Computed values

r²SCAN+rVV10 run on triclinic ZnIn2Te2S2 (P1) finished: effective mass of holes at 20° to the c-axis = 0.19 mₑ, hole effective mass at 13° from the a* axis = 1.3 mₑ, hole effective mass mh* at 17° from the b* axis = 4.8 mₑ
r²SCAN run on NiRh3Ga2 (P4/mmm) finished: real part of the relative permittivity at 633 nm = -1.1, optical dielectric constant (imaginary part, 633 nm) = 32
r²SCAN run on orthorhombic NaH2PO4·2H2O (P212121) finished: mean atomic volume = 9.4 Å³/atom; vs expt.: volume = 9.77 Å³/atom (diffraction)
r²SCAN+rVV10 shifted to the HSE06 gap run on monoclinic MgHSe (C2/m) finished: direct absorption onset at α = 1 μm⁻¹ = 4.37 eV, computed optical absorption onset relative to Eg = 0.22 eV, direct absorption onset at α = 10 μm⁻¹ = 4.87 eV, α_dir(589 nm) = 0.00 per μm, ideal solar cell efficiency for a 0.5 μm thick absorber with direct absorption only = 0.0 %